crystal  symmetry  experiment  functional  remark  computed band gap [eV]
AuGa19Sn5O40  Cm  -  r2SCANh  -  2.25
Hf3HSe2  Imm2  -  optB86b-vdW  -  0.00
Th2MgZnAs2N2  P-4m2  -  r2SCANh  -  1.81
KBa2Pu2O6F  Cmc21  -  HSE  -  2.65
PtBr2F2  Pmna  -  HSE  -  1.65
NaBeSi3P5  C2/c  -  HSE  -  1.42
Bi6Zn2Te4Se2S5  P3m1  -  HSE  -  0.26
zinc nitride (Zn3N2)  R-3m  Zn3N2 (Ia-3): optical gap = 1.28 eV (film, optical transmission)  HSE  -  0.28
Na2Sb2HTe2O12F  Imm2  -  HSE  -  2.94
GeSeS  Pmmn  -  HSE  -  1.02
DyAuS2  R-3m  -  DD-r2SCANH  4f levels left out  3.24
Li4Mg2GeSi3Te4Se8  P1  -  r2SCANh  -  2.44
SrTa26C27  P-3m1  -  r²SCAN  -  0.00
AgInSnSe2S2  Imma  -  r²SCAN  -  0.64
Zr4C3Bi2  P-3m1  -  r²SCAN  -  0.00
CuGa35N36  P3m1  -  r²SCAN  -  0.27